Cs2PtCl2Br2 (Pmm2), -3% biaxial strain in the (001) plane, other dimensions held by TPSS => calculated band gap 2.0 eV
ZrAuZn2 (Fm-3m) by DFT-HSE06 => density of electronic states g(E) within roughly 0.2 eV on either side of the Fermi level 0.405 states/eV per atom, mean carrier speed at the Fermi energy 5.735 10⁵ m/s, GH 41.53 GPa, Young's modulus (Voigt–Reuss–Hill average) 112.0 GPa, elastic stiffness c11 160.8 GPa, elastic stiffness c12 104.7 GPa
Cs2PbSb2 (Ibam) by DFT-PBEsol => B0 13 GPa
ordered ScSi0.5Ge0.5S3 (R3) by HSE06+D3(BJ) => B0 42 GPa
C54 TiGe2 (Fddd), -2% biaxial strain in the (100) plane by DFT-r2SCAN => density of electronic states g(E) within roughly 0.2 eV on either side of the Fermi level 0.309 states/eV per atom, strain energy 12.87 meV atom⁻¹, average in-plane stress (σxx + σyy)/2 (tensile > 0) -6.867 GPa
K2CdSiSe4 (I-42m), on the lattice of Ag2CdSiSe4 by DFT-r2SCAN => lowest optical-branch frequency at the BZ center (negative for an imaginary mode) -69.13 cm^-1
L12 Pt3In (Pm-3m) by optPBE-vdW => ΔHf -0.3 eV per atom
ordered Ba0.5Sr0.5SnN2 (I-4), +1% uniaxial strain along [110] by DSH+SOC => calculated band gap 2.7 eV
CaZrCl6 (Fm-3m) by rev-vdW-DF2 => lowest optical-branch frequency at the BZ center (negative for an imaginary mode) -44.85 cm^-1
LuInB2O6 (R-3) by DFT-PBEsol => direction-averaged hole mass mh (harmonic mean) 1.477 m_0, GH 69.08 GPa, Young's modulus (Voigt–Reuss–Hill average) 181.2 GPa, highest Γ-point phonon frequency of the simulation cell 1222 cm^-1, ΔE_mix vs. R-3c LuBO3 and R-3c InBO3 -0.762 meV atom⁻¹, polycrystalline Poisson's ratio ν (Hill average) 0.312
ordered Na2ZrSe1.5S1.5 (Cm) by vdW-DF2 => cell volume per atom 25 Å^3/atom
BSbO4 (F-43m) by DFT-r2SCAN (remark: doubtful) => direction-averaged hole mass mh (harmonic mean) 2.437 m_0
BaCdAsH (P4/nmm) by DFT-HSE06 => calculated band gap 1.5 eV
Cd2Hg2ZnS5 (I-4m2) by DFT-PBEsol => cell volume per atom 24 Å^3/atom
ordered Cd0.5Hg0.5Se (R3m) by Stillinger-Weber (force field) (remark: without LO-TO splitting) => highest phonon wavenumber at q = 0 (without LO–TO splitting) 254 cm^-1
Ni2AgGa2 (P-3m1) by DFT-r2SCAN => calculated band gap 0.0 eV
TiAgCl6 (P-1) by DFT-PBEsol => cell volume per atom 25 Å^3/atom
YAgSe2 (C2/m) by DFT-PBEsol => mean high-frequency relative permittivity 8.684, n∞ (orientational average) 2.947
NbPt3 (P4/mmm) by optB88-vdW => ΔHf -0.5 eV per atom
Y3CuSnS7 (P6_3) by DFT-HSE06 => lowest optical-branch frequency at the BZ center (negative for an imaginary mode) 45.88 cm^-1
PtAgCuAl3 (Pmm2) by vdW-DF-cx => cell volume per atom 17 Å^3/atom
HfTaNbC3 (Imm2), -1.5% uniaxial strain along [100] by DFT-r2SCAN => length of lattice vector a 3.149 Å, unit-cell parameter b 4.533 Å, unit cell dimension c 9.636 Å, D_calc 11.79 g/cm^3, average nearest-neighbour interatomic distance 2.238 Å, d_min(Ta–first shell) 2.222 Å
Mn2CoIn (P4mm) by mTASK => net spin moment 2.5 μ_B/atom [measured: Mn2CoIn (F-43m): saturation moment per atom 0.475 μB (polycrystal, 5 K, SQUID)]
Be5Ti (P6/mmm) by DFT-r2SCAN => elastic stiffness c33 307.7 GPa, elastic stiffness c44 175.1 GPa, polycrystalline Poisson's ratio ν (Hill average) 0.103, longitudinal sound speed in the polycrystalline material 10.77 km/s, isotropic aggregate VS 7.165 km/s, Debye temperature (elastic) 1105 K